Compound  Space group  System  Theory  Result  lab value
orthorhombic PbAu₂P₂  Cmcm  -  r2SCAN+rVV10  volume 20.8 Å^3/atom  volume 20.64 Å³/atom (diffraction)
rock-salt TiC  Fm-3m  spin-orbit: if heavy  r²SCAN  ω_ln 49.7 meV; electron–phonon coupling constant times mean square phonon energy (r2SCAN, including any spin–orbit correction) 688 meV²  -
rhombohedral SbAs₃  R3  -  r2SCAN+rVV10  E_f 0.05 eV/atom  -
rhombohedral Ge₃Se₂I₂  R-3m  -  r2SCAN+rVV10  volume 27.2 Å^3/atom  -
MgSn2O5  Cc  -  HSE06  calculated minimum direct band gap 3.90 eV; theoretical density 5.99 g/cc; decomposition energy ΔE_d (compound minus competing phases) 39 meV per atom  -
Li4Hg2P2Se  P-3m1  -  r2SCAN+rVV10  shear elastic modulus 22 GPa; Young's modulus of elasticity 57 GPa  -
trigonal SnGaAsO₆  P312  -  r²SCAN  theoretical density 6.51 g/cc; decomposition energy ΔE_d (compound minus competing phases) 40 meV per atom; E_coh 4.57 eV/atom  -
Ti7Al  P-6m2  -  r²SCAN  theoretical density 4.42 g/cc; decomposition energy ΔE_d (compound minus competing phases) 42 meV per atom; E_coh 4.65 eV/atom; N(E_F) 0.79 per eV per atom  -